We ran DFT-PBE on Lu₂GaAlO₆ in #12 (remark: doubtful: it includes the strain energy of another functional's geometry) and found that its energy of formation is -2.79 eV/atom. We ran HSE06@PBE on LiInO₂ in #129 and found that its calculated band gap is 2.64 eV. In the lab, LiInO2 (tetragonal, I41/amd) shows a band gap of 4.0 eV (powder, UV-vis diffuse reflectance). When LiAuSn2 in P-3m1 (-0.5% uniaxial strain along [0001]) is calculated with TPSS, the density of states within about 0.2 eV of the Fermi level is 0.354 states/eV per atom, the mean Fermi velocity is 9.786 10⁵ m/s, the energy relative to the unstrained cell is 0.053 meV/atom and the uniaxial stress, positive in tension is -0.260 GPa. We ran DFT (LDA) on TiCoCu₂ in #99 (+1.5% (001) biaxial strain, out-of-plane dimension fixed) (remark: doubtful: it includes the strain energy of another functional's geometry) and found that its energy relative to the unstrained cell is 19.73 meV/atom. We ran DFT-r2SCAN on a two-dimensional crystal of CoCl₂ (ε_xx = +1.5%, other strain components zero, x ∥ shortest lattice vector) and found that its net moment is 1.00 μB/atom. When CsSnClI2 in Pmmm (-0.5% uniaxial strain along [010]) is calculated with LAK, the hole mass (harmonic mean over directions) is 0.408 m_e. We ran rev-vdW-DF2 on Sc2Ge2Te5 in P3m1 (P3m1 order with 36% unlike pairs) and found that its density of states within about 0.4 eV of the Fermi level is 0.239 states/eV per atom and its energy relative to the P-3m1 order is 3.246 meV/atom. We ran r2SCAN+rVV10 on BN in Fmm2 and found that its volume is 8.9 Å³/atom. Measurements on BN (F-43m) find a volume of 5.91 Å³/atom (diffraction). We ran GFN1-xTB (tight binding) on SnSi11 in P3m1 (on the lattice of GeSi11) and found that its density of states within about 0.4 eV of the Fermi level is 0.105 states/eV per atom. When Cd2InFeO5 in P63/mmc is calculated with PBE+U, the net moment is 0.56 μB/atom. We ran r2SCAN+rVV10 on V₂OTeI₂ in #99 (under an applied pressure of 4 GPa) and found that its volume is 21.0 Å³/atom. When TlScF4 in P4/mmm (+2% uniaxial strain along [001]) is calculated with PBE0, the calculated band gap is 6.66 eV.